Within hybrid DFT (HSE06), trigonal RaCd₂As₂ [P-3m1] is found to have a theoretical direct band gap of 0.66 eV and a density of 6.92 g cm⁻³. Within HSEsol, cubic perovskite cesium cadmium tribromide is found to have a theoretical direct band gap of 2.32 eV and a density of 4.92 g cm⁻³. In experiments on CsCdBr3 (P63/mmc), the optical gap is 4.1 eV (experimental value quoted from earlier work). In experiments on CsCdBr3 (hexagonal, P63/mmc), the density is 4.77 g/cm³. monoclinic tritellurium dichloride (Te₃Cl₂) [P2₁/c] was studied in hybrid DFT (HSE06), where its theoretical direct band gap equals 1.40 eV. In experiments on Te3Cl2 (P21/c), the band gap is 1.52 eV. rhombohedral LaBiOSe₂ [R-3m] was studied in HSE06+D3, where its theoretical direct band gap equals 1.46 eV and its density equals 7.31 g cm⁻³. Within hybrid DFT (HSE06), Ba3Sc4O9 [R-3m] is found to have a theoretical direct band gap of 5.24 eV. rhombohedral (As₄O₆)(P₄O₉) [R3] was studied in r²SCAN+D4, where its theoretical direct band gap equals 4.75 eV. triclinic Bi₂Si₂O₇ [P-1] was studied in hybrid DFT (HSE06), where its theoretical direct band gap equals 4.91 eV. Within hybrid DFT (HSE06), orthorhombic MgBeO₂ [Pna2₁] is found to have a theoretical direct band gap of 6.56 eV. V2SiO7 [C2] was studied in DFT (PBE), where its theoretical direct band gap equals 3.00 eV. Within hybrid DFT (HSE06), triclinic caesium dicyanamide (CsC₂N₃) [P1] is found to have a theoretical direct band gap of 3.45 eV. Within r²SCANh, monoclinic ZnTiTa₂O₈ [P2] is found to have a theoretical direct band gap of 4.19 eV, a density of 7.64 g cm⁻³ and a signed distance to the hull of all other phases (positive above) of 10 meV per atom. orthorhombic AgTaS₃ [Cmcm] was studied in hybrid DFT (HSE06), where its theoretical direct band gap equals 0.72 eV. LiTiO(AsO4) [Aem2] was studied in hybrid DFT (HSE06), where its theoretical direct band gap equals 5.76 eV. triclinic PdPtI₄ [P-1] was studied in hybrid DFT (HSE06), where its theoretical direct band gap equals 1.61 eV. Within DFT (r2SCAN), Li4UO5 [I4/m] (no spin) is found to have a theoretical direct band gap of 2.39 eV. rhombohedral Mg₃Ni₄O₈ [R-3m] was studied in DFT (r2SCAN), where its theoretical direct band gap equals 1.07 eV. Within hybrid DFT (HSE06), rhombohedral MgSb₂Br₂ [R-3m] is found to have a theoretical direct band gap of 2.01 eV. cubic Fr₂TlLuCl₆ [Fm-3m] was studied in HSEsol, where its theoretical direct band gap equals 5.08 eV, its bandgap calculated with spin–orbit coupling (SOC) equals 4.74 eV, its density equals 4.91 g cm⁻³ and its signed distance to the hull of all other phases (positive above) equals 4 meV per atom. Within hybrid DFT (HSE06), orthorhombic BaSiH₂ [Pnma] is found to have a theoretical direct band gap of 0.46 eV. monoclinic CoCrVO₅ [C2/c] was studied in r²SCAN+U, where its theoretical direct band gap equals 1.88 eV. tetragonal lithium indate (LiInO₂) [I4₁/amd] was studied in PBE0, where its theoretical direct band gap equals 4.86 eV, its density equals 5.85 g cm⁻³ and its signed distance to the hull of all other phases (positive above) equals -36 meV per atom. Within hybrid DFT (HSE06), rhombohedral scandium sesquioxide (Sc₂O₃) [R-3c] is found to have a theoretical direct band gap of 6.19 eV, a density of 3.94 g cm⁻³ and a signed distance to the hull of all other phases (positive above) of 40 meV per atom. In experiments on Sc2O3 (Ia-3), the band gap is 5.7 eV and the density is 3.86 g/cm³ (calculated theoretical (pore-free) density). Within hybrid DFT (HSE06), Na4SnSe4 [P-421c] is found to have a theoretical direct band gap of 2.46 eV. Within HSE06+D3, rhombohedral CaMgP₂Se₆ [R3] is found to have a theoretical direct band gap of 3.08 eV and a density of 4.17 g cm⁻³. Within hybrid DFT (HSE06), LiBrO3 [Pnma] is found to have a theoretical direct band gap of 6.07 eV. Within DFT (r2SCAN), monoclinic bismuth orthotantalate (BiTaO₄) [P2/c] is found to have a theoretical direct band gap of 3.17 eV. When BiTaO4 (P-1) is measured, the band gap is 2.77 eV (powder, UV-visible diffuse reflectance). Within HSEsol, Cs2BiInBr6 [P21/c] is found to have a theoretical direct band gap of 1.66 eV, a bandgap calculated with spin–orbit coupling (SOC) of 0.70 eV, a density of 4.49 g cm⁻³ and a signed distance to the hull of all other phases (positive above) of 50 meV per atom. trigonal Fe₂Sc₂Mo₂O₁₃ [P312] was studied in DFT (r2SCAN), where its theoretical direct band gap equals 0.40 eV. monoclinic Pb₂GeSiO₆ [P2₁/m] was studied in hybrid DFT (HSE06), where its theoretical direct band gap equals 4.52 eV. Rb2PH2 [Cm] was studied in hybrid DFT (HSE06), where its theoretical direct band gap equals 2.02 eV. Cs3PtI [Pm-3m] was studied in hybrid DFT (HSE06), where its theoretical direct band gap equals 0.87 eV. Ca3SbBr6 [P-3m1] was studied in hybrid DFT (HSE06), where its theoretical direct band gap equals 2.11 eV.